At the WC level, monoclinic AgAl₃ (C2/m) (+1.6% biaxial strain in the (001) plane) (remark: doubtful: the k-mesh, or the interpolation on it, may be too coarse) shows an average DOS within approximately ±0.2 eV of the Fermi level of 0.317 states/eV per atom.
According to SevenNet-l3i5 (machine-learned potential), trigonal Mg₃CdZn₂O₆ (P3m1) (+1% biaxial strain in the (0001) plane) has a total energy per atom referenced to zero strain of 1.314 meV/atom and a mean in-plane stress σ_∥ (positive = tensile) of 1.586 GPa.
At the PET-MAD-S 1.6 (machine-learned potential) level, orthorhombic Sn₂NF₄Br (Pmmm) shows a bulk elastic modulus of 73 GPa.
According to DFT-PBEsol, tetragonal Ag₂Cu₂Al (I4mm) has a V/N of 14.1 A^3/atom.
According to RPBE, orthorhombic Co₃PdB₂ (Fmm2) (spins ferromagnetic) (remark: doubtful: it includes the strain energy of another functional's geometry) has an enthalpy of formation of -0.04 eV/atom.
According to DFT-r2SCAN, tetragonal potassium calcium iodide (P4/mbm) has a V/N of 43.9 A^3/atom.
At the WC level, orthorhombic CaAl₂HfO₆ (Imm2) (at 8 GPa) shows a theoretical direct band gap of 4.106 eV.
According to DFT-r2SCAN, tetragonal HfSnO₄ (I4₁/a) (at 4 GPa) (remark: doubtful) has a directionally averaged hole effective mass (harmonic mean) of 2.083 m0.
At the DFT-PBEsol level, FeIrMn2 (Fm-3m) shows an average DOS within approximately ±0.2 eV of the Fermi level of 0.955 states/eV per atom, an average Fermi velocity of 2.966 10⁵ m/s, a spin polarization near the Fermi level of 80.77 % and a max. atomic spin moment m_s of 2.691 μB.
At the DFT-PBE level, tetragonal Ta₂CN (P4/nmm) shows a V/N of 11.0 A^3/atom.
At the PET-OMat-S (machine-learned potential) level, cubic TmFe₂In (Fm3̄m) shows a bulk elastic modulus of 54 GPa.
At the DFT-PBE level, MgMn6Sn6 (P6/mmm) shows a max. atomic spin moment m_s of 2.420 μB. When it is measured, the ordered moment is 2.32 μB (powder, for Mn, 2 K, neutron diffraction).
At the DFT-PBE level, rhombohedral CdZn₇Te₈ (R3m) (-1% biaxial strain in the (0001) plane) shows a directionally averaged hole effective mass (harmonic mean) of 0.294 m0, a total energy per atom referenced to zero strain of 1.761 meV/atom and a mean in-plane stress σ_∥ (positive = tensile) of -0.894 GPa.
At the RPBE level, cubic MnRhNiPb (F4̄3m) shows a V/N of 16.4 A^3/atom.
At the r2SCAN+rVV10 level, trigonal Ge₃Si₅ (P3m1) (remark: doubtful: it includes the strain energy of another functional's geometry) shows an enthalpy of formation of 0.03 eV/atom.
At the PET-MAD-S 1.6 (machine-learned potential) level, orthorhombic HfTiNbN₃ (Imm2) shows a lowest q = 0 optical phonon frequency ν_opt (minus sign if imaginary) of -56.75 cm⁻¹.
According to TPSS, monoclinic Nb₃ZrN₄ (C2/m) (on the lattice of Hf3ZrN4) has an average DOS within approximately ±0.2 eV of the Fermi level of 0.344 states/eV per atom.
At the DFT (LDA) level, Mo2S3Se (P3m1) shows a V/N of 17.6 A^3/atom.
According to PBE+D3, tetragonal PbGeC₂ (P4̄m2) (+2% uniaxial strain along [110]) has a theoretical direct band gap of 0.999 eV.
At the PET-MAD-S 1.6 (machine-learned potential) level, orthorhombic HfSi₃C₂Ge₂ (Cmm2) shows an enthalpy of formation of 0.14 eV/atom.
At the MACE-MPA-0 (machine-learned potential) level, η2-AlCu (started as P-1) shows a relative energy E_rel (reference: C2/m structure) of 0.00 meV/atom.
According to DFT-PBEsol, rhombohedral Ga₂NAs (R3m) has a V/N of 16.7 A^3/atom.
At the r2SCAN+D4 level, orthorhombic selenium (Pbam) shows an average DOS within approximately ±0.2 eV of the Fermi level of 0.453 states/eV per atom, an average Fermi velocity of 9.244 10⁵ m/s and a relative energy E_rel (reference: P3221 structure) of 152.4 meV/atom.
At the PET-OMAD-S (machine-learned potential) level, trigonal YScInN₃ (P3m1) shows a G_VRH of 98.15 GPa, a Young's modulus (Voigt–Reuss–Hill average) of 248.4 GPa, a stiffness matrix element C11 of 334.9 GPa, a stiffness matrix element C12 of 109.6 GPa, a stiffness matrix element C13 of 93.57 GPa and a stiffness matrix element C33 of 325.0 GPa.
According to DFT-PBE, trigonal Zn₂SSe (P3m1) (+2% biaxial strain in the (0001) plane, other dimensions held) has a mean nearest-neighbour distance of 2.418 Å, a minimum first-shell distance around Zn of 2.370 Å and a maximum first-shell Zn–neighbour separation r_max of 2.502 Å.
According to rigid-ion Morse (force field), monoclinic zinc metasilicate (Cm) (remark: without LO-TO splitting) has a highest phonon wavenumber at q = 0 (without LO–TO splitting) of 961 cm⁻¹.
According to MACE-MPA-0 (machine-learned potential), orthorhombic MgHfFe₂Pt₂ (Imm2) (+1% biaxial strain in the (001) plane) has a V/N of 15.8 A^3/atom.
According to DFT-PBE, tetragonal Y₃MnCo₂ (I4₁/amd) has a max. atomic spin moment m_s of 2.990 μB.
According to DFT-PBEsol, rhombohedral In₃AlAs₄ (R3m) (+1.5% biaxial strain in the (0001) plane) has a total energy per atom referenced to zero strain of 4.573 meV/atom and a mean in-plane stress σ_∥ (positive = tensile) of 1.747 GPa.
According to DFT-PBE, rhombohedral Sb₃As (R3̄m) (-1.5% biaxial strain in the (0001) plane) has a mean in-plane stress σ_∥ (positive = tensile) of -1.422 GPa.
At the PW91 level, tetragonal BaPbHf₂O₆ (I4mm) shows an electron band mass of 0.43 m0.
At the DFT-PBEsol level, tetragonal PdNiGe (P4/nmm) shows an average DOS within approximately ±0.2 eV of the Fermi level of 0.163 states/eV per atom.